DFT results

GGA-PBEsol gives trigonal Cd2SeTe in P3m1, No. 156 (-1.5% isotropic strain within the (0001) plane) a cell length a of 4.367 Å, a c-axis lattice parameter of 7.349 Å, a volumetric mass density of 5.902 g/cm3, a ⟨dNN⟩ of 2.662 Å, a min. Se–1NN distance of 2.621 Å and a longest Se–X distance (X = first-shell neighbor) of 2.654 Å.

rev-vdW-DF2 predicts that SiC in P3m1 has a cell length a of 2.743 Å, a c-axis lattice parameter of 10.14 Å, a volumetric mass density of 3.022 g/cm3, a ⟨dNN⟩ of 1.809 Å and a minimum nearest-neighbour distance for Si of 1.805 Å. Measurements on SiC (6H, P63mc) find a density of 3.21 g/cm³ (calculated from cell, X-ray).

GGA-PBEsol gives tetragonal Pb2TiNbO6 in P4/mmm, No. 123 (P = 5 GPa) a cell length a of 3.952 Å, a c-axis lattice parameter of 7.894 Å, a volumetric mass density of 8.771 g/cm3, a ⟨dNN⟩ of 2.113 Å, a min. O–1NN distance of 1.953 Å and a longest O–X distance (X = first-shell neighbor) of 1.994 Å.

GGA-PBE gives trigonal TaNbCo4 in P-3m1, No. 164 (-2% isotropic strain within the (0001) plane) a cell length a of 4.672 Å, a c-axis lattice parameter of 7.851 Å, a volumetric mass density of 11.40 g/cm3, a ⟨dNN⟩ of 2.473 Å, a min. Co–1NN distance of 2.324 Å and a longest Co–X distance (X = first-shell neighbor) of 2.391 Å.

GGA-PBEsol predicts that tetragonal BaCaRuO4 in I4mm, No. 107 (-1% isotropic strain within the (001) plane) has a cell length a of 3.820 Å, a c-axis lattice parameter of 12.85 Å, a volumetric mass density of 6.065 g/cm3, a ⟨dNN⟩ of 2.114 Å, a min. Ru–1NN distance of 1.912 Å and a longest Ru–X distance (X = first-shell neighbor) of 2.160 Å.

GGA-PBEsol gives tetragonal Ni2NF in P-4m2, No. 115 a cell length a of 2.682 Å, a c-axis lattice parameter of 5.565 Å, a volumetric mass density of 6.237 g/cm3 and a ⟨dNN⟩ of 1.869 Å.

GGA-PBEsol gives 211 MAX phase Nb2AlC (-1% isotropic strain within the (11-20) plane) a cell length a of 3.072 Å, a c-axis lattice parameter of 13.71 Å, a volumetric mass density of 6.607 g/cm3, a ⟨dNN⟩ of 2.323 Å, a min. Nb–1NN distance of 2.155 Å and a longest Nb–X distance (X = first-shell neighbor) of 2.167 Å. In the lab, unstrained Nb2AlC (MAX phase, P63/mmc) shows a = 3.1, c = 13.8 Å. In the lab, unstrained Nb2AlC (P63/mmc) shows a density of 6.5 g/cm³.

GGA-PBE predicts that monoclinic ZnCuSn2O6 in Cm, No. 8 has a cell length a of 11.49 Å, a b-axis length of 3.266 Å, a c-axis lattice parameter of 7.951 Å, a volumetric mass density of 5.587 g/cm3, a ⟨dNN⟩ of 2.000 Å and a β (conventional cell) of 112.9 degrees.

GGA-PBEsol predicts that Ga2AlPAs2 in C2 (+1.5% biaxial strain in the (001) plane) has a cell length a of 5.679 Å, a b-axis length of 17.02 Å, a c-axis lattice parameter of 5.513 Å, a volumetric mass density of 4.328 g/cm3, a ⟨dNN⟩ of 2.409 Å and a min. As–1NN distance of 2.455 Å.

GGA-PBEsol gives Pb2HfTiO6 in P4/mmm a cell length a of 5.662 Å, a c-axis lattice parameter of 4.039 Å, a volumetric mass density of 9.449 g/cm3 and a ⟨dNN⟩ of 2.145 Å.

rVV10 predicts that trigonal GeBi3SbSe7 in P3m1, No. 156 has a cell length a of 4.182 Å, a c-axis lattice parameter of 22.59 Å, a volumetric mass density of 6.669 g/cm3 and a ⟨dNN⟩ of 2.907 Å.

GGA-PBEsol predicts that Ti2TaAl3 in Pmmm (+2% biaxial strain in the (100) plane) has a cell length a of 2.782 Å, a b-axis length of 4.137 Å, a c-axis lattice parameter of 8.565 Å, a volumetric mass density of 6.023 g/cm3, a ⟨dNN⟩ of 2.782 Å and a min. Ta–1NN distance of 2.782 Å.

PBE+U predicts that Sr5Fe2V3O14 in P-3m1 has a cell length a of 5.780 Å and a c-axis lattice parameter of 11.71 Å.

PBE+D3(BJ) predicts that trigonal Ga2SiTe in P3m1, No. 156 (-1% isotropic strain within the (0001) plane) has a cell length a of 4.108 Å, a c-axis lattice parameter of 6.950 Å, a volumetric mass density of 4.824 g/cm3, a ⟨dNN⟩ of 2.481 Å, a min. Te–1NN distance of 2.714 Å and a longest Te–X distance (X = first-shell neighbor) of 2.857 Å.

r²SCAN predicts that orthorhombic Na2GeO3 in Cmc2_1, No. 36 (P = 5 GPa) has a cell length a of 10.71 Å, a b-axis length of 6.073 Å, a c-axis lattice parameter of 4.712 Å, a volumetric mass density of 3.609 g/cm3, a ⟨dNN⟩ of 1.897 Å and a min. Ge–1NN distance of 1.715 Å. When Na2GeO3 (Cmc21) is measured, a = 10.85, b = 6.21, c = 4.91 Å (diffraction, on the paper's own axes). When Na2GeO3 (Cmc21) at ambient pressure is measured, the density is 3.31 g/cm³ (295 K).

r²SCAN predicts that rhombohedral PbZnSe2 in R-3m, No. 166 (P = 1 GPa) has a cell length a of 4.003 Å, a c-axis lattice parameter of 20.20 Å, a volumetric mass density of 7.650 g/cm3 and a ⟨dNN⟩ of 2.785 Å.